* t-hafnium oxide, (100)-oriented surface, t_film = 3.6 Å: GGA-PBEsol vertical distance between the film's topmost and bottommost nuclei 1.896 angstrom
* SiCO₄ (C222₁), (110)-oriented surface, t_film = 13.5 Å: r²SCAN ionization potential (IP) 9.08 eV
* vacancy-ordered double perovskite cesium tellurium iodide, (111)-oriented surface, t_film = 6.7 Å: PBE0@PBE electron affinity (EA) 3.58 eV
* SnGeSe₂ (Pmc2₁): rVV10 E_f -0.36 eV atom⁻¹
* Nb₂CS₂, In substitutional on Nb in a sheet, on 1 of 14 sublattice sites: LDA vacuum work function 5.93 eV
* Sn4SSe7 (Pm), I substituting for Se (site 4 of 7), 1 in 14: r²SCAN+rVV10 (remark: doubtful: it includes the strain energy of another functional's geometry) ΔE_sub 0.04 eV
* GaAl4P5 (Imm2), neutral Ga-on-P antisite (next to 4 Al), 30-atom cell, from the pure elements: LDA (remark: doubtful: it includes the strain energy of another functional's geometry) formation energy E_f 3.72 eV
* tungsten trioxide (WO₃) (Cmmm), neutral O vacancy defect (site 2 of 2), +0.75% biaxial strain in the (110) plane, 32-atom supercell: GGA-PBEsol mean radial shift ⟨Δr⟩ of the defect's first neighbours (negative if inward) 0.185 angstrom, largest displacement of a host atom 0.185 angstrom
* sulvanite Cu3NbSe4 (P-43m), Te substituting for Se, 1 in 16: GGA-PBE computed widest DOS gap near the Fermi level EF 1.295 eV, computed E_LUMO − E_HOMO 1.295 eV; vs measured: undoped Cu3NbSe4 (P-43m): band gap 2.17 eV (powder, diffuse reflectance edge)
* GeAs₅Te₉ (Cm), long dopant–dopant distance: MS2 computed widest DOS gap near the Fermi level EF 0.268 eV, computed E_LUMO − E_HOMO 0.000 eV
* Ni₃Fe₂ (C2/m): GGA-PBEsol V/N 10.7 Å^3/atom
* Fe₂BaS₄ (I4/m): LDA a 7.273 angstrom, unit cell dimension c 4.953 angstrom, ρ 4.782 g/cm^3, average nearest-neighbor distance 2.246 angstrom, minimum interatomic distance 2.090 angstrom
* NiMoSi (F-43m): PET-OMat-S (machine-learned potential) E_f 0.03 eV atom⁻¹
* MoSSe (P3m1), neutral Se vacancy defect (site 2 of 4), 36-atom supercell: PBE+D3(BJ) mean radial shift ⟨Δr⟩ of the defect's first neighbours (negative if inward) -0.028 angstrom, largest displacement of a host atom 0.038 angstrom
* AlGa₃N₃P (Cm), (010)-oriented surface, t_film = 5.0 Å: HSE06 computed bandgap 2.38 eV
* phenacite-type germanium nitride, neutral Ge vacancy defect, 42-atom supercell: GGA-PBE (remark: doubtful) maximum site-projected spin moment 0.630 μ_B